DFT results

At the DFT-PBEsol level, hexagonal CaLaNi₄Ge₂ [P6̄m2, No. 187] shows a volume of 17.3 Å³/atom. At the DFT-PBEsol level, Sc4Cu3AgO8 [R-3m] shows a volume of 12.8 Å³/atom. At the PET-OMat-S (machine-learned potential) level, MnCo2PtNi4 [P-4m2] shows a volume of 11.6 Å³/atom. At the DFT-PBEsol level, Nb3Al2 [P4/mbm] shows a volume of 16.8 Å³/atom. Experiment gives LiSH (Ama2) a volume of 15.90 Å³/atom (diffraction). At the SevenNet-l3i5 (machine-learned potential) level, orthorhombic lithium hydrogen sulfide (LiSH) [Ama2, No. 40] shows a volume of 16.2 Å³/atom. Experiment gives AgNiO2 (R-3m) a volume of 11.45 Å³/atom (diffraction). At the DFT (r2SCAN) level, monoclinic silver nickelate (AgNiO₂) [C2/c, No. 15] shows a volume of 11.4 Å³/atom. According to DFT-PBEsol, monoclinic In₃Ga₂P₂As₃ [C2, No. 5] (remark: doubtful: it relaxed to a cell whose proportions differ from the given one's by over 8%) has a volume of 24.8 Å³/atom. According to DFT-PBEsol, monoclinic Ag₂HgGeSSe₃ [Cm, No. 8] has a volume of 24.9 Å³/atom. According to DFT-PBEsol, triclinic Pd₂Co₃NiSn₈ [P1, No. 1] has a volume of 18.3 Å³/atom. According to PET-OMAD-S (machine-learned potential), orthorhombic HfZr₅Al₂N₂ [Amm2, No. 38] has a volume of 17.0 Å³/atom. As measured, KTaO3 (Pm-3m) has a volume of 12.69 Å³/atom (298 K, diffraction). At the SCAN+rVV10 level, KTaO3 [Pm-3m] shows a volume of 12.6 Å³/atom. At the DFT-PBEsol level, monoclinic SnSeO₅ [C2/c, No. 15] shows a volume of 14.4 Å³/atom. At the PET-MAD-S 1.6+D3(BJ) (machine-learned potential) level, monoclinic HfTiS₄ [C2/m, No. 12] shows a volume of 20.7 Å³/atom. At the PET-OMat-S (machine-learned potential) level, NiCu8 [I4/mmm] shows a volume of 11.6 Å³/atom. At the DFT (r2SCAN) level, hexagonal La₃Ir₂PtSn₃ [P6̄2m, No. 189] shows a volume of 23.3 Å³/atom. According to MACE-MPA-0 (machine-learned potential), tetragonal Zr₄N₅ [I4/m, No. 87] has a volume of 13.2 Å³/atom.